First-principles data

| Compound | Symmetry | Case | Functional | Remark | Result | measured |
|---|---|---|---|---|---|---|
| ordered Na<sub>0.5</sub>Li<sub>2.5</sub>Bi | P3m1 | - | PET-OMat-S+D3(BJ) (machine-learned potential) | - | elastic constant C44 13.83 GPa; Poisson's ratio (Hill average) 0.191; longitudinal speed of sound in a polycrystal 3.407 km/s; transverse speed of sound in a polycrystal 2.107 km/s; elastic Debye temperature 250.1 K | - |
| iron palladium boride FePdB<sub>2</sub> | I-4m2 | - | MACE-MPA-0 (machine-learned potential) | - | elastic constant C44 85.38 GPa | - |
| B2 AlNi | - | - | DFT (r2SCAN) | - | elastic constant C44 135.4 GPa; melting point 2053 K; Poisson's ratio (Hill average) 0.302; longitudinal speed of sound in a polycrystal 6.992 km/s; transverse speed of sound in a polycrystal 3.724 km/s; elastic Debye temperature 545.4 K | C44 116 GPa, melting point 1682 °C (B2, DTA), Poisson's ratio 0.318 (ultrasonic pulse-echo) |
| Ga<sub>2</sub>InPSb<sub>2</sub> | I-4m2 | - | DFT (PBEsol) | - | elastic constant C44 34.33 GPa; Poisson's ratio (Hill average) 0.284; Vickers hardness (empirical estimate) 4.191 GPa; longitudinal speed of sound in a polycrystal 4.147 km/s; transverse speed of sound in a polycrystal 2.279 km/s; elastic Debye temperature 250.9 K | - |
| chalcopyrite As<sub>2</sub>MgSn | - | - | MACE-MPA-0 (machine-learned potential) | - | elastic constant C44 22.29 GPa; Poisson's ratio (Hill average) 0.361; longitudinal speed of sound in a polycrystal 4.180 km/s; transverse speed of sound in a polycrystal 1.947 km/s; elastic Debye temperature 213.8 K | - |
| ordered Cd<sub>0.25</sub>Zn<sub>0.75</sub>Se | P3m1 | - | Stillinger-Weber (force field) | - | elastic constant C44 24.18 GPa | - |
| InGaNAs | R3m | - | DFT (PBE) | - | elastic constant C44 29.14 GPa | - |
| Mg4Ga2O7 | P63/mmc | - | SevenNet-l3i5 (machine-learned potential) | - | elastic constant C44 49.82 GPa; Poisson's ratio (Hill average) 0.342; longitudinal speed of sound in a polycrystal 7.197 km/s; transverse speed of sound in a polycrystal 3.524 km/s; elastic Debye temperature 520.9 K | - |
| C<sub>2</sub>GePb | P3m1 | on the lattice of PbSiC2 | PET-MAD-S 1.6 (machine-learned potential) | - | elastic constant C44 72.56 GPa; Poisson's ratio (Hill average) 0.279; longitudinal speed of sound in a polycrystal 5.797 km/s; transverse speed of sound in a polycrystal 3.210 km/s; elastic Debye temperature 439.8 K | - |
| rutile GeO<sub>2</sub> | - | at 5 GPa | rigid-ion Morse (force field) | - | elastic constant C44 179.2 GPa | GeO2 (rutile structure, P42/mnm) at ambient pressure: C44 161.5 GPa (298 K) |
| Sn2GeSi2 | R3m | - | PET-MAD-S 1.6 (machine-learned potential) | - | elastic constant C44 27.18 GPa; Poisson's ratio (Hill average) 0.283; Vickers hardness (empirical estimate) 4.511 GPa; longitudinal speed of sound in a polycrystal 4.638 km/s; transverse speed of sound in a polycrystal 2.549 km/s; elastic Debye temperature 283.9 K | - |
| AlAs<sub>2</sub>BiGa<sub>2</sub> | I-4m2 | on the lattice of Ga2AlAs2Sb | DFT (PBE) | doubtful | elastic constant C44 37.69 GPa; Poisson's ratio (Hill average) 0.294; longitudinal speed of sound in a polycrystal 4.212 km/s; transverse speed of sound in a polycrystal 2.273 km/s; elastic Debye temperature 256.2 K | - |
| manganese copper zinc nitride Mn<sub>6</sub>CuZnN<sub>2</sub> | P4/mmm | - | SevenNet-0 (machine-learned potential) | - | elastic constant C44 43.10 GPa | - |
| Sn2GePb | P3m1 | - | PET-OMAD-S (machine-learned potential) | - | elastic constant C44 11.04 GPa; Poisson's ratio (Hill average) 0.342; longitudinal speed of sound in a polycrystal 3.022 km/s; transverse speed of sound in a polycrystal 1.480 km/s; elastic Debye temperature 154.2 K | - |
| strontium lead tin oxide Sr<sub>6</sub>PbSnO<sub>2</sub> | P4/mmm | - | DFT-LDA | doubtful | elastic constant C44 42.70 GPa; Poisson's ratio (Hill average) 0.191; longitudinal speed of sound in a polycrystal 4.377 km/s; transverse speed of sound in a polycrystal 2.706 km/s; elastic Debye temperature 301.2 K | - |
| ordered AlP<sub>0.5</sub>As<sub>0.5</sub> | R3m | - | PET-MAD-S 1.6 (machine-learned potential) | - | elastic constant C44 38.32 GPa | - |
| manganese zinc oxide MnZnO<sub>2</sub> | P3m1 | - | MACE-MPA-0 (machine-learned potential) | not the ground state | elastic constant C44 24.13 GPa; Poisson's ratio (Hill average) 0.381; longitudinal speed of sound in a polycrystal 5.540 km/s; transverse speed of sound in a polycrystal 2.426 km/s; elastic Debye temperature 344.8 K | - |
| intermetallic CoMn | Pm-3m | - | DFT (PBE) | - | elastic constant C44 129.3 GPa; largest spin moment on one atom 2.846 μB; Poisson's ratio (Hill average) 0.273; longitudinal speed of sound in a polycrystal 6.401 km/s; transverse speed of sound in a polycrystal 3.576 km/s; elastic Debye temperature 523.4 K | - |
| Mg2Cd2Se3Te | P3m1 | - | SevenNet-0+D3(BJ) (machine-learned potential) | - | elastic constant C44 10.06 GPa | - |
| CGa<sub>2</sub>S | P3m1 | - | DFT (PBEsol) | - | elastic constant C44 34.94 GPa; longitudinal speed of sound in a polycrystal 5.866 km/s; transverse speed of sound in a polycrystal 3.422 km/s; elastic Debye temperature 449.9 K | - |
| PdRuSi | P-62m | - | PET-OMat-S (machine-learned potential) | - | elastic constant C44 107.1 GPa; Poisson's ratio (Hill average) 0.378; longitudinal speed of sound in a polycrystal 5.431 km/s; transverse speed of sound in a polycrystal 2.404 km/s; elastic Debye temperature 333.8 K | - |
| yttrium scandium aluminum nitride Y<sub>2</sub>ScAlN<sub>4</sub> | R3m | - | PET-MAD-S 1.6 (machine-learned potential) | - | elastic constant C44 122.4 GPa; Poisson's ratio (Hill average) 0.249; longitudinal speed of sound in a polycrystal 7.791 km/s; transverse speed of sound in a polycrystal 4.505 km/s; elastic Debye temperature 646.5 K | - |
| yttrium gallium nitride YGaN<sub>2</sub> | R-3m | - | PET-MAD-S 1.6 (machine-learned potential) | - | elastic constant C44 70.80 GPa; Poisson's ratio (Hill average) 0.353; longitudinal speed of sound in a polycrystal 6.381 km/s; transverse speed of sound in a polycrystal 3.042 km/s; elastic Debye temperature 445.9 K | - |
| In2NSb | P-4m2 | - | DFT-LDA | - | elastic constant C44 16.45 GPa | - |
| scandium aluminum indium nitride Sc<sub>8</sub>AlInN<sub>10</sub> | R-3m | - | PET-OMAD-S (machine-learned potential) | - | elastic constant C44 122.1 GPa; Poisson's ratio (Hill average) 0.212; longitudinal speed of sound in a polycrystal 8.816 km/s; transverse speed of sound in a polycrystal 5.328 km/s; elastic Debye temperature 788.6 K | - |
| Cd2ZnS3 | P3m1 | on the lattice of Cd2ZnSe3 | MACE-MPA-0 (machine-learned potential) | - | elastic constant C44 14.80 GPa; Poisson's ratio (Hill average) 0.237; longitudinal speed of sound in a polycrystal 3.516 km/s; transverse speed of sound in a polycrystal 2.064 km/s; elastic Debye temperature 224.4 K | - |
| 4H-Ag | P63/mmc | - | SevenNet-l3i5 (machine-learned potential) | - | elastic constant C44 19.21 GPa | - |
| Mg<sub>2</sub>PbSSe<sub>2</sub> | P-3m1 | - | PET-OMAD-S (machine-learned potential) | - | elastic constant C44 42.33 GPa | - |
| Li2F | P-3m1 | - | SevenNet-0 (machine-learned potential) | - | elastic constant C44 4.81 GPa; Poisson's ratio (Hill average) 0.376 | - |
| indium gallium arsenide InGa<sub>5</sub>As<sub>6</sub> | P3m1 | - | MACE-MPA-0+D3(BJ) (machine-learned potential) | - | elastic constant C44 24.39 GPa; Poisson's ratio (Hill average) 0.308; Vickers hardness (empirical estimate) 4.590 GPa; longitudinal speed of sound in a polycrystal 4.550 km/s; transverse speed of sound in a polycrystal 2.397 km/s; elastic Debye temperature 277.1 K | - |
| ordered RuSn<sub>0.75</sub>Si<sub>0.25</sub> | R3 | - | PET-OMat-S (machine-learned potential) | - | elastic constant C44 48.07 GPa; Poisson's ratio (Hill average) 0.334; longitudinal speed of sound in a polycrystal 4.767 km/s; transverse speed of sound in a polycrystal 2.379 km/s; elastic Debye temperature 311.7 K | - |
| Al<sub>2</sub>NP | P3m1 | - | PET-OMat-S (machine-learned potential) | - | elastic constant C44 52.54 GPa; Poisson's ratio (Hill average) 0.281; Vickers hardness (empirical estimate) 8.803 GPa; longitudinal speed of sound in a polycrystal 8.432 km/s; transverse speed of sound in a polycrystal 4.652 km/s; elastic Debye temperature 622.4 K | - |